[DFT-PBEsol] Pb2ZrTiO6 (space group Amm2), at 5 GPa: volume = 13 Å³ per atom
[DFT-PBE] HfMnCuP (space group I4_1/amd): volume = 14 Å³ per atom
[DFT-PBE] ordered In0.5Ga0.5Te (space group I4/mcm), (001) plane strained biaxially by +2.4%: volume = 33 Å³ per atom
[DFT-PBEsol] KLaRu2O6 (space group Amm2), +2.4% biaxial strain in the (001) plane: volume = 12 Å³ per atom
[PET-OMat-S (machine-learned potential)] AlGa2N3 (space group Cc), -1.5% uniaxial strain along [100]: volume = 11 Å³ per atom
[DFT-PBEsol] TiTaWN3 (space group Pm), external pressure of 1.5 GPa: volume = 10 Å³ per atom
[DFT-PBEsol] TaSn (space group P6_3/mmc): volume = 26 Å³ per atom
[DFT (LDA)] TiNbGe2 (space group Amm2): volume = 16 Å³ per atom
[DFT-PBEsol] ordered ZrGe0.75Sn0.25 (space group P3m1): volume = 21 Å³ per atom
[DFT-PBEsol] rock-salt MgS, uniaxially strained by -0.5% along [001]: volume = 17 Å³ per atom; vs expt.: unstrained MgS (Fm-3m): volume = 17.61 Å³/atom (diffraction)
[DFT-PBE] ordered PbSe0.25Te0.75 (space group R-3m), uniaxially strained by +3% along [11-20]: volume = 34 Å³ per atom
[DFT-PBE] Zr2SiN4 (space group Cc): volume = 12 Å³ per atom
[MACE-MPA-0 (machine-learned potential)] bunsenite (NiO), (001) plane strained biaxially by +1.2% (remark: not the ground state): volume = 10 Å³ per atom; vs expt.: unstrained NiO (Fm-3m): volume = 9.12 Å³/atom (diffraction)
[DFT-r2SCAN] In2Ga2AlP5 (space group R3m): volume = 22 Å³ per atom
[PET-OMat-S (machine-learned potential)] ordered PtSi0.25Ge0.75 (space group Pm): volume = 18 Å³ per atom
[DFT-PBE] YHf2Zr (space group Pmm2), uniaxially strained by +1.2% along [001]: volume = 25 Å³ per atom
[DFT-PBEsol] Li6NBr3 (space group Fm-3m), at 12 GPa: volume = 14 Å³ per atom; vs expt.: Li6NBr3 (Fm-3m) at ambient pressure: volume = 17.59 Å³/atom (diffraction)
[PBE+U] Li2Mn2BiO6 (space group C2/m): volume = 12 Å³ per atom
[MACE-MPA-0 (machine-learned potential)] La8O8STe3 (space group P4/mmm): volume = 22 Å³ per atom
[DFT-PBE] Hf2CN (space group P4/mmm): volume = 12 Å³ per atom
[PET-MAD-S 1.6 (machine-learned potential)] SiO2 (space group P1), (001) plane strained biaxially by -0.5%: volume = 17 Å³ per atom; vs expt.: unstrained SiO2 (P1): volume = 14.74 Å³/atom (diffraction)
[GFN1-xTB (tight binding)] willemite-II Si3N4, uniaxially strained by +2.4% along [111]: volume = 11 Å³ per atom; vs expt.: unstrained Si3N4 (P63/m): volume = 10.39 Å³/atom (200 K, diffraction)
[DFT (LDA)] AgCu2Ni (space group F-43m): volume = 12 Å³ per atom
[PET-OMat-S (machine-learned potential)] C5SiN8 (space group I-4): volume = 8 Å³ per atom
[PET-MAD-S 1.6 (machine-learned potential)] LuOs3B2 (space group P6/mmm), (10-10) plane strained biaxially by +0.8%: volume = 13 Å³ per atom; vs expt.: unstrained LuOs3B2 (P6/mmm): volume = 13.16 Å³/atom (diffraction)
[DFT (LDA)] Ba2ZrTiO6 (space group Fm-3m), +2% uniaxial strain along [001]: volume = 13 Å³ per atom
[PET-MAD-S 1.6 (machine-learned potential)] RbAgO (space group I4/mmm), started as I4/mmm: volume = 24 Å³ per atom; vs expt.: volume = 23.74 Å³/atom (diffraction)
[PBE+D3(BJ)] ordered SnS0.5Se1.5 (space group P-3m1), P-3m1 ordered phase, 12% dissimilar pairs: volume = 25 Å³ per atom
[SevenNet-l3i5+D3(BJ) (machine-learned potential)] Mg3ZnO4 (space group C2/m): volume = 9 Å³ per atom
[PET-OMat-S (machine-learned potential)] Pb3Sn2Se2Te3 (space group I4mm): volume = 33 Å³ per atom
[DFT-PBEsol] Pt2Si (space group P6_3/mmc), external pressure of 16 GPa: volume = 14 Å³ per atom; vs expt.: Pt2Si (I4/mmm) at ambient pressure: volume = 15.49 Å³/atom (diffraction)
[PET-MAD-S 1.6 (machine-learned potential)] Ni3S2 (space group R32), +2.4% biaxial strain in the (11-20) plane: volume = 13 Å³ per atom; vs expt.: unstrained Ni3S2 (R32): volume = 13.60 Å³/atom (diffraction)